DFT results

- Na3SbS4 (I-42m): GGA-PBE bulk modulus B 22 GPa
- W2NiC2 (I4/mmm), no spin: r²SCAN bulk modulus B 278 GPa
- ZrScN₂ (I4₁/amd): r²SCAN bulk modulus B 241 GPa
- Al₂BaCsSi₂ (P3̄m1): r²SCAN bulk modulus B 40 GPa
- MoO₅P (P4/n): r2SCAN+U bulk modulus B 54 GPa
- LaMnSbO (P4/nmm): r²SCAN bulk modulus B 65 GPa
- PtTl₂Se₂ (Pbam): r²SCAN bulk modulus B 40 GPa
- HfCo3Be2 (P6/mmm): GGA-PBE bulk modulus B 182 GPa
- MnMg₃O₄ (Pmmn): r2SCAN+rVV10 bulk modulus B 138 GPa
- TiMo2N2 (P-3m1), no spin: r²SCAN bulk modulus B 315 GPa
- κ-Co3AlC (Pm-3m), no spin: r²SCAN bulk modulus B 254 GPa
- V₃Ge₂Si₄ (I4/mmm): r²SCAN bulk modulus B 170 GPa
- SnLa₃Li₃Si₂ (P6̄2m): r²SCAN bulk modulus B 51 GPa
- Sn₂Rh₂Sc (P3̄m1): r²SCAN bulk modulus B 134 GPa
- ReZrGdB₆ (Pmma): r²SCAN bulk modulus B 236 GPa
- orthorhombic BaCO₃ (Pnma): r²SCAN bulk modulus B 54 GPa [lab value: bulk modulus 50.4 GPa (high-pressure X-ray diffraction)]